| Formula | Symmetry | lab value | Method | Mean linear thermal expansion coefficient at 300 K from r2SCAN [ppm/°C] | r2SCAN average linear TEC in the range 300–1000 K [ppm/°C] | Grüneisen γ (300 K, r²SCAN) | r2SCAN thermal pressure coefficient at 300 K [MPa/K] |
|---|---|---|---|---|---|---|---|
| ZnMgO2 | #156 | - | r2SCAN, quasi-harmonic to first order | 4.5 | 6.3 | 0.66 | 1.77 |
| BiSn2Ga | #122 | - | r2SCAN+rVV10, quasi-harmonic to first order | 6.0 | 6.4 | 0.65 | 0.78 |
| ordered inverse spinel dizinc titanate | - | Zn2TiO4 (alloy, Fd-3m): linear thermal expansion coefficient = 11.7 10⁻⁶/K (293 to 1298 K, high-temperature powder XRD) | r2SCAN, quasi-harmonic to first order | 8.5 | 10.0 | 1.49 | 4.47 |
| rock-salt hafnium(IV) carbide | #225 | linear thermal expansion coefficient = 6.6 10⁻⁶/K (B1 (NaCl), MC_x) | r2SCAN, quasi-harmonic to first order | 5.6 | 6.6 | 1.61 | 4.05 |
| Y2Cu3Ga5 | Ibam | - | r2SCAN, quasi-harmonic to first order | 14.3 | 14.8 | 1.81 | 4.21 |
| calcium copper titanium oxide | #204 | - | r2SCAN, quasi-harmonic to first order | 10.5 | 12.1 | 2.20 | 6.99 |
| V3Ga2N | P4132 | - | r2SCAN+rVV10, quasi-harmonic to first order | 8.5 | 9.7 | 1.78 | 5.45 |
| monticellite (calcium magnesium orthosilicate) | #62 | linear thermal expansion coefficient = 10.8 10⁻⁶/K (monticellite) | r2SCAN, quasi-harmonic to first order | 9.2 | 10.9 | 1.24 | 2.92 |